Relaxed structures from a DFT study of vanadium (V, which isn't a vacancy) on Y's site in YOF (R-3m)

They can include metastable forms and reference structures, such as a clean host or a free molecule. Learned potentials proposed many of the starting structures, and made any amorphous part.

A periodic cell (F22O22VY21, charge +2), relaxed in r2SCAN with forces of up to 0.25 eV/Å left:
66
Lattice="7.5924 -6.5752 0 -7.5924 -2.1917 6.2998 -1.8981 -7.6711 -6.2998" pbc="T T T"
F -0.038 -8.798 -5.578
Y 3.762 -13.151 -4.665
Y -1.887 -9.895 -4.623
Y 1.88 -9.878 -4.524
O -1.911 -7.648 -3.978
O 1.828 -7.629 -3.95
O 2.003 -14.175 -3.896
O 3.804 -11.11 -3.927
O -0.065 -10.919 -3.861
O 5.695 -9.788 -2.352
O 1.991 -9.881 -2.322
O 0.006 -13.199 -2.243
O -1.894 -9.418 -2.128
V -1.891 -7.685 -2.106
O -3.407 -6.816 -2.081
O -0.36 -6.838 -2.116
Y 5.699 -7.629 -1.778
Y -3.899 -10.989 -1.675
Y 3.878 -10.923 -1.69
Y -5.703 -7.759 -1.673
Y 1.947 -7.737 -1.683
Y -0.031 -4.335 -1.675
Y 0.124 -10.989 -1.65
F 1.766 -5.554 -0.862
F 2.047 -12.108 -0.824
F -1.923 -11.878 -0.847
F -5.715 -12.023 -0.663
F -7.559 -8.815 -0.652
F 3.805 -8.799 -0.673
F -0.022 -2.206 -0.672
F -1.867 -5.127 -0.555
F -4.125 -9.007 -0.535
F 0.375 -9.007 -0.518
F -1.873 -7.71 0.144
F -1.871 -14.194 0.622
F 0.019 -11.242 0.691
F 5.709 -7.673 0.685
F -5.776 -7.594 0.707
F 3.68 -4.386 0.684
F 0.136 -4.335 0.732
F -3.806 -11.115 0.813
F 2.033 -7.544 0.754
F -3.839 -4.351 0.786
Y -1.892 -12.082 1.747
Y -7.564 -8.762 1.657
Y -3.794 -8.785 1.703
Y 3.792 -8.759 1.749
Y -0.017 -8.725 1.683
Y -1.912 -5.458 1.724
Y -5.693 -5.494 1.778
Y 1.9 -5.47 1.819
O -1.876 -9.819 2.21
O 1.833 -9.848 2.259
O -3.761 -6.624 2.256
O -0.045 -6.56 2.259
O -7.605 -6.716 2.43
O -1.809 -3.259 2.371
O -3.859 -2.226 3.949
O -3.79 -8.801 4.013
O -0.021 -8.726 4.025
O -5.699 -5.464 4.003
O -1.955 -5.486 4.025
Y -3.831 -6.603 4.54
Y -0.044 -6.549 4.541
Y -5.737 -3.282 4.528
F -1.94 -7.645 5.657

A periodic cell (F44O44VY43, charge +2), relaxed in r2SCAN with forces of up to 0.18 eV/Å left:
132
Lattice="-1.8981 -1.0959 12.5995 -11.3886 2.1917 -6.2998 3.7962 -10.9587 -6.2998" pbc="T T T"
O -7.587 -8.788 -10.469
V -7.586 -8.778 -8.701
O -7.588 -4.351 -8.657
O -6.096 -7.907 -8.543
Y -3.741 -8.86 -7.983
Y -5.739 -5.42 -7.989
F -3.965 -6.69 -7.176
F -1.907 -9.896 -7.003
F -9.439 -3.29 -6.993
F -7.586 -6.287 -6.885
F -7.576 -8.776 -5.659
F -0.003 -8.801 -5.653
F -1.971 -5.537 -5.683
F -3.7 -8.707 -5.591
F -5.579 -5.458 -5.602
F -9.592 -5.44 -5.598
F -7.626 -2.157 -5.564
F -9.477 1.085 -5.616
Y 1.83 -9.827 -4.727
Y -5.708 -9.846 -4.617
Y -7.564 -6.61 -4.606
Y -3.772 -6.577 -4.552
Y 0.002 -6.586 -4.564
Y -5.674 -3.301 -4.557
Y -7.578 -0.017 -4.567
Y -1.9 -9.869 -4.54
Y -9.467 -3.307 -4.531
O 1.892 -7.76 -3.973
O -5.669 -7.669 -4.028
O -1.843 -7.682 -3.987
O -7.579 -4.41 -4.026
O -3.764 -4.378 -3.985
O -5.665 -1.107 -4.021
O -9.57 -1.071 -3.937
O -5.686 -9.854 -2.303
O -1.901 -9.9 -2.282
O -7.558 -6.589 -2.291
O -3.756 -6.589 -2.307
O 0.043 -6.572 -2.275
O -9.437 -3.288 -2.26
O -5.677 -3.307 -2.292
O -1.866 -3.281 -2.301
O -7.533 -0.049 -2.342
O -3.765 -0.002 -2.3
O 2.318 -10.094 -2.238
O -11.375 0.453 -2.222
Y -9.465 -7.664 -1.783
Y -5.652 -7.671 -1.77
Y 0.004 -4.401 -1.773
Y -1.876 -1.1 -1.793
Y -1.861 -7.687 -1.737
Y 1.954 -7.603 -1.691
Y -7.559 -4.415 -1.739
Y -3.764 -4.39 -1.735
Y -9.386 -1.104 -1.678
Y -5.638 -1.127 -1.747
F 0.171 -8.871 -0.878
F -7.579 -8.781 -0.694
F -3.769 -8.759 -0.672
F -9.494 -5.503 -0.696
F -5.631 -5.483 -0.664
F -1.891 -5.485 -0.679
F -7.536 -2.18 -0.666
F -3.77 -2.208 -0.693
F 0.027 -2.198 -0.696
F -9.228 0.96 -0.602
F -0.041 -10.887 0.703
F -9.469 -7.688 0.681
F -5.69 -7.685 0.661
F -1.8 -7.697 0.655
F -7.59 -4.455 0.694
F -3.734 -4.356 0.748
F 0.023 -4.399 0.653
F -9.511 -1.192 0.676
F -5.61 -1.075 0.726
F -1.886 -1.101 0.661
Y -7.503 -8.733 1.579
Y 0.017 -2.298 1.574
Y -3.785 -8.781 1.739
Y 0.013 -8.763 1.746
Y -9.473 -5.483 1.718
Y -5.676 -5.478 1.742
Y -11.383 -2.202 1.723
Y -7.588 -2.193 1.733
Y -3.785 -2.199 1.729
Y -1.885 -5.495 1.754
O -1.914 -9.861 2.287
O 1.92 -9.854 2.273
O -7.564 -6.674 2.349
O -3.785 -6.602 2.273
O 0.002 -6.543 2.332
O -9.473 -3.302 2.283
O -5.699 -3.304 2.265
O -11.369 -0.013 2.267
O -7.594 -0.002 2.262
O -5.755 -9.82 2.358
O -1.794 -3.259 2.359
O -3.7 0.049 2.365
O -3.79 -8.794 4.02
O 0.009 -8.765 3.987
O -5.705 -5.477 4.021
O -1.936 -5.484 4.024
O -11.396 -2.199 3.974
O -7.587 -2.184 4.006
O -3.841 -2.23 3.956
Y -1.892 -9.86 4.533
Y -9.491 -3.262 4.543
Y -11.37 0.001 4.511
Y -3.809 -6.602 4.556
Y 0.007 -6.565 4.565
Y -5.722 -3.302 4.557
Y -1.977 -3.294 4.614
Y -3.831 -0.084 4.616
Y -7.611 0.006 4.551
F 0.002 -4.245 5.449
F 0.025 -10.949 5.599
F -1.876 -7.679 5.623
F -7.651 -4.395 5.604
F -3.792 -4.371 5.608
F -9.507 -1.103 5.598
F -5.677 -1.106 5.62
F -2.131 -1.236 5.687
F 0.027 -6.564 6.979
F -1.858 -3.367 6.996
F -5.707 -3.314 6.956
F -7.643 0.005 6.998
Y -3.794 -4.388 8.021
Y -5.682 -1.102 8.024
Y -1.853 -1.082 7.978
O -3.78 -2.193 8.544
O -1.916 -5.525 8.563
O -1.881 -1.096 10.286

A periodic cell (F22O22VY21, charge -4, atomic moments summing to 3.4 μB), relaxed in r2SCAN with forces of up to 0.19 eV/Å left:
66
Lattice="7.5924 -6.5752 0 -7.5924 -2.1917 6.2998 -1.8981 -7.6711 -6.2998" pbc="T T T"
F 0.038 -8.792 -5.615
Y 1.921 -9.883 -4.56
Y 3.808 -13.222 -4.498
Y -1.962 -9.812 -4.494
O -1.814 -7.617 -4.129
O 0.039 -10.934 -3.978
O 3.809 -10.949 -4.001
O 1.926 -7.744 -4.019
O 1.942 -9.853 -2.292
O 5.704 -9.84 -2.291
O 0.015 -6.576 -2.253
O 0.007 -13.134 -2.244
O -1.805 -9.973 -2.247
O -5.798 -9.906 -2.221
V -2.572 -8.055 -2.231
O -3.843 -6.425 -2.236
Y -3.793 -10.865 -1.78
Y -5.602 -7.7 -1.768
Y 0.052 -10.924 -1.697
Y 3.828 -10.921 -1.681
Y 5.708 -7.677 -1.725
Y 1.854 -7.613 -1.735
Y 0.015 -4.469 -1.736
F -5.669 -12.065 -0.676
F -1.902 -12.046 -0.653
F 1.879 -12.03 -0.621
F 0.19 -8.863 -0.572
F -7.617 -8.753 -0.639
F 3.798 -8.751 -0.644
F -3.773 -8.746 -0.578
F 1.923 -5.47 -0.609
F -1.885 -5.259 -0.566
F -0.036 -2.16 -0.633
F -5.686 -7.657 0.644
F 5.653 -7.672 0.636
F -1.903 -14.201 0.685
F -0.021 -10.99 0.74
F -3.794 -10.941 0.678
F 1.927 -7.637 0.729
F 3.805 -4.372 0.683
F -3.876 -4.346 0.724
F 0.077 -4.348 0.713
F -1.874 -7.672 0.853
Y -1.932 -12.037 1.741
Y -0.005 -8.748 1.717
Y -1.867 -5.514 1.715
Y -7.515 -8.729 1.838
Y -3.834 -8.697 1.802
Y 3.866 -8.715 1.824
Y -5.703 -5.518 1.814
Y 1.885 -5.432 1.781
O -1.914 -3.394 2.244
O -1.904 -9.862 2.313
O 1.869 -9.848 2.33
O 0.04 -6.56 2.33
O -7.669 -6.531 2.294
O -3.743 -6.493 2.291
O 3.701 -6.509 2.268
O -0.025 -8.73 4.031
O -1.884 -5.486 4.032
O -3.723 -8.786 4.073
O -5.723 -5.4 4.093
Y -3.847 -6.58 4.55
Y 0 -6.539 4.611
Y -5.746 -3.265 4.612
F -1.891 -7.659 5.657

A periodic cell (F44O44VY43, charge -1, atomic moments summing to 2.7 μB), relaxed in r2SCAN:
132
Lattice="-1.8981 -1.0959 12.5995 -11.3886 2.1917 -6.2998 3.7962 -10.9587 -6.2998" pbc="T T T"
O -7.593 -8.734 -10.351
O -5.672 -7.703 -8.582
O -7.592 -4.393 -8.591
V -7.59 -8.696 -8.243
Y -3.819 -8.782 -8.017
Y -5.706 -5.523 -8.024
F -1.895 -9.877 -6.975
F -7.589 -6.557 -7.011
F -3.79 -6.573 -6.965
F -9.485 -3.298 -6.97
F -7.594 -8.783 -5.65
F -0.005 -8.767 -5.605
F -3.757 -8.742 -5.575
F -9.5 -5.485 -5.6
F -5.689 -5.49 -5.603
F -1.891 -5.482 -5.599
F -7.594 -2.195 -5.606
F -9.481 1.093 -5.614
Y -5.708 -9.864 -4.594
Y -1.897 -9.87 -4.551
Y -7.597 -6.607 -4.598
Y -3.79 -6.583 -4.552
Y -9.494 -3.28 -4.55
Y -5.694 -3.3 -4.563
Y -7.587 -0.004 -4.564
Y 1.895 -9.875 -4.542
Y 0.006 -6.586 -4.541
O -5.694 -7.676 -4.007
O -1.888 -7.671 -3.986
O 1.901 -7.68 -3.996
O -7.597 -4.391 -4.015
O -3.794 -4.388 -4
O -9.495 -1.084 -3.999
O -5.684 -1.11 -4.015
O -5.695 -9.865 -2.289
O -1.902 -9.87 -2.28
O 1.877 -9.898 -2.28
O -7.595 -6.585 -2.299
O -3.794 -6.582 -2.278
O 0.007 -6.589 -2.268
O -9.493 -3.279 -2.285
O -5.697 -3.299 -2.289
O -1.893 -3.295 -2.279
O -7.57 -0.017 -2.315
O -3.793 -0.004 -2.285
O -11.389 0.082 -2.268
Y -9.491 -7.674 -1.734
Y -5.699 -7.678 -1.736
Y -1.891 -7.683 -1.719
Y 1.913 -7.717 -1.72
Y -7.602 -4.389 -1.744
Y -3.795 -4.391 -1.73
Y 0.007 -4.397 -1.716
Y -5.695 -1.103 -1.738
Y -1.889 -1.096 -1.735
Y -9.507 -1.043 -1.721
F -7.591 -8.768 -0.681
F -3.797 -8.771 -0.674
F -0.005 -8.773 -0.667
F -9.492 -5.473 -0.688
F -5.697 -5.484 -0.682
F -1.896 -5.484 -0.671
F -7.592 -2.195 -0.683
F -3.795 -2.201 -0.688
F 0.004 -2.192 -0.676
F -9.324 1.001 -0.606
F -0.041 -10.932 0.723
F -9.491 -7.653 0.676
F -5.692 -7.671 0.69
F -1.902 -7.669 0.702
F -7.598 -4.395 0.683
F -3.795 -4.391 0.691
F 0.001 -4.38 0.699
F -9.502 -1.146 0.72
F -5.699 -1.109 0.686
F -1.905 -1.101 0.683
Y -9.49 -5.491 1.744
Y -5.701 -5.49 1.745
Y -7.601 -2.202 1.737
Y -3.802 -2.201 1.736
Y -7.59 -8.778 1.758
Y -3.801 -8.768 1.754
Y -0.006 -8.767 1.75
Y -1.896 -5.467 1.757
Y -11.388 -2.204 1.751
Y 0.001 -2.162 1.773
O -5.682 -9.875 2.29
O -1.91 -9.862 2.311
O 1.892 -9.867 2.293
O -7.595 -6.585 2.3
O -3.794 -6.572 2.303
O -0.003 -6.571 2.301
O -9.491 -3.307 2.305
O -5.707 -3.305 2.285
O -1.892 -3.277 2.304
O -11.388 -0.011 2.298
O -7.594 -0.01 2.291
O -3.807 -0.018 2.287
O -3.796 -8.762 4.026
O -0.004 -8.764 4.02
O -5.695 -5.492 4.017
O -1.895 -5.47 4.022
O -11.386 -2.201 4.025
O -7.594 -2.201 4.013
O -3.82 -2.216 3.983
Y -1.905 -9.863 4.578
Y -3.793 -6.571 4.577
Y 0 -6.563 4.572
Y -9.488 -3.306 4.57
Y -5.697 -3.303 4.565
Y -1.881 -3.235 4.582
Y -11.386 -0.001 4.567
Y -7.594 -0.005 4.562
Y -3.773 -0.023 4.578
F -0.003 -10.96 5.618
F -1.896 -7.668 5.63
F -7.597 -4.399 5.624
F -3.797 -4.382 5.627
F 0.002 -4.369 5.614
F -9.486 -1.105 5.616
F -5.7 -1.113 5.622
F -2.072 -1.196 5.698
F 0 -6.576 6.992
F -5.691 -3.301 6.99
F -1.885 -3.341 7.026
F -7.585 -0.004 6.987
Y -3.787 -4.389 8.046
Y -5.689 -1.099 8.041
Y -1.883 -1.094 8.007
O -1.896 -5.5 8.616
O -3.793 -2.198 8.592
O -1.894 -1.097 10.311

A periodic cell (F44O44VY43, charge -1, atomic moments summing to 2.7 μB), relaxed in r2SCAN:
132
Lattice="-1.8981 -1.0959 12.5995 -11.3886 2.1917 -6.2998 3.7962 -10.9587 -6.2998" pbc="T T T"
O -7.624 -8.788 -10.338
O -5.768 -7.72 -8.557
O -7.583 -4.361 -8.61
V -7.674 -8.814 -8.226
Y -3.848 -8.781 -8.018
Y -5.729 -5.528 -8.015
F -1.898 -9.872 -6.974
F -3.807 -6.587 -6.99
F -9.471 -3.276 -6.972
F -7.593 -6.358 -6.886
F -7.57 -8.751 -5.673
F 0.001 -8.763 -5.606
F -3.75 -8.726 -5.573
F -9.541 -5.458 -5.572
F -5.632 -5.469 -5.572
F -1.897 -5.48 -5.607
F -7.574 -2.191 -5.606
F -9.478 1.091 -5.607
Y -1.89 -9.856 -4.553
Y -5.695 -9.847 -4.592
Y -7.583 -6.589 -4.589
Y -9.483 -3.289 -4.551
Y -5.68 -3.295 -4.562
Y -7.579 -0.003 -4.562
Y 1.907 -9.86 -4.538
Y -3.782 -6.571 -4.549
Y 0.012 -6.571 -4.547
O -5.686 -7.669 -3.998
O -1.876 -7.662 -3.983
O 1.903 -7.657 -4.007
O -7.582 -4.386 -4.008
O -3.77 -4.372 -3.985
O -9.468 -1.102 -4.011
O -5.668 -1.103 -4.01
O -5.685 -9.86 -2.284
O -1.887 -9.859 -2.282
O 1.915 -9.821 -2.275
O -7.587 -6.578 -2.283
O -3.788 -6.573 -2.279
O 0.012 -6.564 -2.273
O -9.482 -3.29 -2.282
O -5.686 -3.292 -2.288
O -1.882 -3.278 -2.281
O -11.34 -0.014 -2.279
O -7.558 -0.014 -2.315
O -3.782 0 -2.287
Y -9.482 -7.672 -1.73
Y -5.693 -7.673 -1.723
Y -1.882 -7.668 -1.717
Y 1.929 -7.681 -1.717
Y -7.587 -4.387 -1.735
Y -3.784 -4.379 -1.721
Y 0.014 -4.379 -1.721
Y -9.478 -1.07 -1.723
Y -5.682 -1.095 -1.733
Y -1.879 -1.087 -1.729
F -7.591 -8.769 -0.675
F -3.789 -8.764 -0.674
F -0.004 -8.761 -0.669
F -9.486 -5.478 -0.682
F -5.686 -5.479 -0.676
F -1.892 -5.473 -0.672
F -7.572 -2.193 -0.675
F -3.793 -2.198 -0.685
F 0.014 -2.184 -0.68
F -9.303 0.985 -0.593
F 0.013 -10.951 0.69
F -9.489 -7.668 0.692
F -5.695 -7.674 0.7
F -1.899 -7.664 0.704
F -7.587 -4.392 0.694
F -3.791 -4.384 0.7
F 0.005 -4.386 0.695
F -9.491 -1.145 0.72
F -5.68 -1.097 0.699
F -1.911 -1.107 0.678
Y 0.001 -8.758 1.747
Y -9.483 -5.48 1.742
Y -11.375 -2.188 1.741
Y -7.586 -2.19 1.74
Y -3.789 -2.19 1.745
Y -7.623 -8.791 1.78
Y -3.805 -8.77 1.753
Y -5.699 -5.491 1.753
Y -1.899 -5.474 1.754
Y 0.013 -2.191 1.761
O -5.705 -9.859 2.309
O -1.898 -9.861 2.301
O 1.906 -9.859 2.292
O -7.591 -6.595 2.311
O -3.796 -6.577 2.305
O -0.009 -6.565 2.314
O -9.48 -3.287 2.302
O -5.69 -3.296 2.299
O -1.891 -3.284 2.302
O -11.377 0.01 2.289
O -7.585 0.004 2.293
O -3.787 0.002 2.305
O -3.802 -8.77 4.022
O 0.001 -8.766 4.017
O -5.698 -5.489 4.022
O -1.899 -5.473 4.023
O -11.377 -2.185 4.013
O -7.579 -2.189 4.015
O -3.796 -2.195 4.01
Y -1.905 -9.863 4.576
Y -3.799 -6.575 4.578
Y 0.002 -6.566 4.577
Y -9.476 -3.29 4.572
Y -5.686 -3.296 4.572
Y -1.867 -3.257 4.572
Y -11.378 0.011 4.569
Y -7.581 0.006 4.567
Y -3.753 0.008 4.573
F 0.008 -10.957 5.618
F -1.895 -7.671 5.626
F -7.59 -4.391 5.624
F -3.787 -4.38 5.626
F 0.005 -4.388 5.626
F -9.477 -1.094 5.615
F -5.683 -1.093 5.624
F -1.894 -1.095 5.567
F 0.007 -6.569 6.994
F -5.681 -3.291 6.99
F -1.884 -3.278 6.988
F -7.588 0.005 6.995
Y -3.781 -4.374 8.042
Y -5.68 -1.093 8.036
Y -1.863 -1.075 7.996
O -1.889 -5.473 8.6
O -3.777 -2.182 8.588
O -1.885 -1.09 10.296

A periodic cell (F22O22VY21, charge -1, atomic moments summing to 2.7 μB), relaxed in r2SCAN with forces of up to 0.15 eV/Å left:
66
Lattice="7.5924 -6.5752 0 -7.5924 -2.1917 6.2998 -1.8981 -7.6711 -6.2998" pbc="T T T"
F -0.015 -8.772 -5.586
Y 3.81 -13.181 -4.483
Y 1.892 -9.875 -4.523
Y -1.92 -9.835 -4.496
O -0.026 -10.946 -3.966
O -1.88 -7.663 -3.957
O 1.899 -7.693 -3.998
O 3.79 -11.003 -3.946
O -0.026 -13.142 -2.265
O 1.898 -9.878 -2.258
O 5.668 -9.846 -2.266
O 0.078 -6.509 -2.28
O -1.964 -9.834 -2.235
O -3.789 -6.648 -2.22
V -1.903 -7.69 -1.823
Y 3.805 -11.01 -1.697
Y -3.826 -10.936 -1.711
Y -0.04 -10.919 -1.702
Y -5.692 -7.697 -1.694
Y 1.868 -7.664 -1.717
Y 5.67 -7.664 -1.719
Y -0.023 -4.394 -1.699
F -5.72 -12.058 -0.656
F -1.918 -12.061 -0.662
F 1.876 -12.061 -0.659
F -7.621 -8.778 -0.662
F -0.004 -8.747 -0.709
F -1.892 -5.431 -0.67
F -0.023 -2.169 -0.655
F -4.063 -8.925 -0.565
F 3.794 -8.765 -0.646
F 1.916 -5.454 -0.619
F -1.965 -7.695 0.604
F -1.916 -14.252 0.71
F -3.803 -11.048 0.744
F -0.032 -10.943 0.684
F 1.876 -7.67 0.702
F 5.689 -7.658 0.728
F -5.761 -7.636 0.748
F -3.825 -4.391 0.711
F -0.008 -4.364 0.72
F 3.798 -4.378 0.737
Y -3.816 -8.766 1.73
Y -0.051 -8.75 1.709
Y -1.922 -5.493 1.722
Y -1.928 -12.063 1.767
Y -7.601 -8.763 1.802
Y 3.76 -8.772 1.751
Y -5.73 -5.479 1.765
Y 1.884 -5.471 1.775
O -1.925 -9.857 2.298
O 1.847 -9.863 2.29
O -3.815 -6.576 2.305
O -0.032 -6.575 2.29
O 3.776 -6.579 2.325
O -7.633 -6.539 2.314
O -1.931 -3.292 2.303
O -3.812 -8.764 4.034
O -0.034 -8.757 4.007
O -5.708 -5.475 4.031
O -1.918 -5.485 4.021
O -3.857 -2.218 3.994
Y -3.811 -6.576 4.586
Y -0.02 -6.571 4.582
Y -5.738 -3.282 4.579
F -1.916 -7.672 5.646

A periodic cell (F44O44VY43, charge -1, atomic moments summing to 2.7 μB), relaxed in r2SCAN:
132
Lattice="-1.8981 -1.0959 12.5995 -11.3886 2.1917 -6.2998 3.7962 -10.9587 -6.2998" pbc="T T T"
O -7.56 -8.765 -10.302
O -5.617 -7.62 -8.608
O -7.595 -4.375 -8.602
V -7.579 -8.795 -8.157
Y -3.818 -8.758 -8.031
Y -5.699 -5.501 -8.032
F -1.889 -9.87 -6.981
F -3.769 -6.559 -6.953
F -7.569 -6.522 -6.986
F -9.481 -3.297 -6.977
F -7.633 -8.793 -5.711
F -3.785 -8.766 -5.608
F 0.009 -8.775 -5.603
F -9.507 -5.482 -5.604
F -5.675 -5.472 -5.6
F -1.879 -5.481 -5.597
F -7.597 -2.188 -5.61
F -9.482 1.092 -5.618
Y -5.712 -9.86 -4.611
Y -1.887 -9.874 -4.56
Y -7.6 -6.596 -4.609
Y -3.79 -6.582 -4.562
Y -9.495 -3.282 -4.558
Y -5.692 -3.292 -4.566
Y -7.592 0.001 -4.564
Y 1.93 -9.893 -4.522
Y 0.014 -6.597 -4.543
O -5.704 -7.68 -4.03
O -1.892 -7.68 -4.001
O 1.91 -7.7 -3.991
O -7.596 -4.388 -4.022
O -3.792 -4.389 -4.002
O -9.5 -1.085 -3.999
O -5.691 -1.101 -4.012
O -5.695 -9.863 -2.309
O -1.893 -9.875 -2.29
O 1.932 -9.927 -2.258
O -7.592 -6.581 -2.306
O -3.796 -6.586 -2.29
O 0.013 -6.601 -2.274
O -9.493 -3.282 -2.292
O -5.695 -3.294 -2.293
O -1.889 -3.297 -2.282
O -11.428 0.022 -2.265
O -7.584 -0.008 -2.3
O -3.79 -0.006 -2.29
Y -9.486 -7.678 -1.736
Y -5.701 -7.679 -1.747
Y -1.888 -7.689 -1.729
Y 1.935 -7.729 -1.719
Y -7.6 -4.387 -1.749
Y -3.793 -4.391 -1.737
Y 0.011 -4.405 -1.72
Y -9.514 -1.055 -1.73
Y -5.698 -1.097 -1.74
Y -1.887 -1.099 -1.735
F -7.586 -8.768 -0.693
F -3.797 -8.774 -0.688
F 0.004 -8.781 -0.684
F -9.49 -5.482 -0.692
F -5.697 -5.484 -0.695
F -1.897 -5.491 -0.682
F -7.595 -2.188 -0.691
F -3.792 -2.198 -0.691
F 0.005 -2.196 -0.683
F -9.468 1.101 -0.721
F -0.046 -10.924 0.726
F -9.486 -7.673 0.683
F -5.688 -7.67 0.68
F -1.896 -7.678 0.689
F -7.599 -4.382 0.666
F -3.798 -4.392 0.678
F 0.002 -4.387 0.693
F -9.497 -1.098 0.681
F -5.692 -1.103 0.681
F -1.89 -1.1 0.689
Y -3.796 -8.769 1.744
Y -0.006 -8.773 1.744
Y -9.49 -5.487 1.736
Y -5.7 -5.484 1.732
Y -1.898 -5.476 1.746
Y -11.391 -2.202 1.742
Y -7.597 -2.195 1.724
Y -3.799 -2.202 1.729
Y -7.587 -8.767 1.767
Y -0.004 -2.168 1.771
O -5.674 -9.878 2.281
O -1.91 -9.863 2.31
O 1.899 -9.868 2.288
O -7.597 -6.554 2.275
O -3.795 -6.575 2.293
O -0.002 -6.575 2.297
O -9.489 -3.288 2.285
O -5.711 -3.297 2.274
O -1.903 -3.292 2.291
O -11.387 -0.003 2.286
O -7.595 -0.002 2.276
O -3.789 -0.012 2.294
O -3.792 -8.761 4.017
O 0.002 -8.771 4.014
O -5.686 -5.481 4.005
O -1.897 -5.481 4.017
O -11.387 -2.195 4.014
O -7.594 -2.193 3.999
O -3.826 -2.219 3.971
Y -1.9 -9.865 4.578
Y -3.794 -6.574 4.572
Y 0 -6.571 4.568
Y -9.489 -3.296 4.561
Y -5.699 -3.296 4.558
Y -1.901 -3.26 4.578
Y -11.384 0.001 4.564
Y -7.592 -0.001 4.55
Y -3.758 -0.029 4.576
F 0.006 -10.966 5.617
F -1.892 -7.676 5.626
F -7.596 -4.378 5.62
F -3.802 -4.384 5.626
F 0.007 -4.395 5.617
F -9.483 -1.097 5.61
F -5.693 -1.111 5.615
F -2.123 -1.24 5.723
F 0 -6.588 6.994
F -1.88 -3.368 7.027
F -5.693 -3.296 6.991
F -7.582 -0.005 6.978
Y -3.784 -4.393 8.044
Y -5.69 -1.098 8.037
Y -1.888 -1.094 8.007
O -1.89 -5.508 8.618
O -3.791 -2.2 8.589
O -1.893 -1.1 10.311

A periodic cell (F22O22VY21, charge +2), relaxed in HSE06 with forces of up to 0.21 eV/Å left:
66
Lattice="7.5924 -6.5752 0 -7.5924 -2.1917 6.2998 -1.8981 -7.6711 -6.2998" pbc="T T T"
F -0.023 -8.797 -5.595
Y 3.698 -13.107 -4.728
Y 1.878 -9.849 -4.515
O -1.913 -7.628 -4.184
O 1.83 -7.616 -3.951
O 1.999 -14.166 -3.904
O 3.775 -11.097 -3.936
O -0.063 -10.913 -3.87
V -1.898 -7.661 -2.45
O 1.982 -9.868 -2.313
O 5.691 -9.817 -2.345
O -1.893 -9.344 -2.264
O 0.033 -13.174 -2.226
O -3.366 -6.826 -2.206
O -0.419 -6.846 -2.237
Y 5.697 -7.64 -1.782
Y -3.906 -10.982 -1.694
Y 0.136 -10.969 -1.657
Y 3.886 -10.923 -1.694
Y -5.678 -7.752 -1.691
Y 1.948 -7.736 -1.689
Y -0.052 -4.346 -1.695
F -1.918 -11.814 -0.887
F 1.733 -5.575 -0.903
F 2.082 -12.112 -0.848
F -5.711 -12.023 -0.678
F -7.552 -8.796 -0.677
F 3.8 -8.805 -0.689
F -0.043 -2.207 -0.687
F -4.041 -8.964 -0.554
F -1.874 -5.188 -0.558
F 0.278 -8.939 -0.533
F -1.883 -14.148 0.603
F 0.026 -11.219 0.681
F 5.678 -7.676 0.681
F -5.75 -7.584 0.688
F 0.139 -4.354 0.714
F 3.668 -4.386 0.671
F -3.808 -11.098 0.811
F -1.912 -7.642 0.769
F 2.034 -7.544 0.751
F -3.838 -4.352 0.787
Y -7.501 -8.723 1.595
Y 0.003 -2.286 1.62
Y -3.747 -8.757 1.728
Y -0.031 -8.705 1.723
Y -1.927 -5.517 1.745
Y -1.895 -12.072 1.756
Y 3.793 -8.765 1.753
Y -5.704 -5.471 1.799
Y 1.902 -5.469 1.848
O -1.863 -9.877 2.259
O 1.843 -9.837 2.275
O -3.836 -6.588 2.316
O 0.01 -6.528 2.313
O -7.598 -6.708 2.409
O -1.808 -3.262 2.365
O -3.784 -8.799 4.012
O -0.026 -8.716 4.029
O -1.957 -5.489 4.026
O -5.738 -5.446 4.022
O -3.85 -2.213 3.953
Y -3.855 -6.588 4.531
Y -0.031 -6.53 4.537
Y -5.74 -3.273 4.519
F -1.947 -7.642 5.632

A periodic cell (F22O22VY21, charge +1, net moment 1 μB), relaxed in HSE06 with forces of up to 0.13 eV/Å left:
66
Lattice="7.5924 -6.5752 0 -7.5924 -2.1917 6.2998 -1.8981 -7.6711 -6.2998" pbc="T T T"
F 0 -8.805 -5.623
Y 3.75 -13.137 -4.64
Y -1.899 -9.906 -4.641
Y 1.889 -9.856 -4.535
O -1.896 -7.646 -4.153
O 3.778 -11.05 -3.974
O 1.842 -7.626 -3.964
O 1.955 -14.192 -3.949
O -0.05 -10.919 -3.904
O 1.962 -9.875 -2.32
O 5.686 -9.833 -2.339
O -1.921 -9.457 -2.293
V -1.861 -7.684 -2.311
O -3.487 -6.762 -2.297
O -0.346 -6.787 -2.264
O 0.03 -13.157 -2.249
Y 5.689 -7.649 -1.769
Y 3.871 -10.984 -1.726
Y -3.86 -10.945 -1.723
Y 0.088 -10.945 -1.688
Y -5.637 -7.714 -1.72
Y 1.925 -7.731 -1.708
Y -0.051 -4.366 -1.703
F 1.762 -5.559 -0.856
F 2.025 -12.084 -0.806
F -1.915 -11.866 -0.842
F -5.684 -12.019 -0.698
F -7.556 -8.788 -0.68
F 3.788 -8.809 -0.698
F -0.039 -2.205 -0.694
F -4.005 -8.921 -0.572
F 0.218 -8.908 -0.569
F -1.882 -5.242 -0.582
F -1.872 -14.152 0.616
F 0.016 -11.152 0.692
F -1.908 -7.651 0.732
F 5.67 -7.683 0.676
F -5.744 -7.597 0.695
F 1.99 -7.58 0.731
F 0.106 -4.354 0.714
F 3.683 -4.375 0.669
F -3.802 -11.055 0.787
F -3.837 -4.367 0.768
Y -7.546 -8.741 1.634
Y -3.764 -8.754 1.726
Y 3.788 -8.767 1.74
Y -0.029 -8.721 1.72
Y -1.916 -5.507 1.736
Y -1.899 -12.064 1.751
Y -5.705 -5.478 1.788
Y 1.9 -5.467 1.815
O -1.876 -9.868 2.272
O 1.853 -9.843 2.28
O -3.821 -6.584 2.316
O 0.009 -6.544 2.306
O -1.835 -3.271 2.336
O -7.595 -6.674 2.388
O -3.791 -8.79 4.014
O -0.022 -8.729 4.022
O -5.724 -5.455 4.022
O -1.93 -5.481 4.016
O -3.831 -2.2 3.953
Y -3.827 -6.579 4.545
Y -0.015 -6.541 4.542
Y -5.723 -3.272 4.527
F -1.928 -7.646 5.642
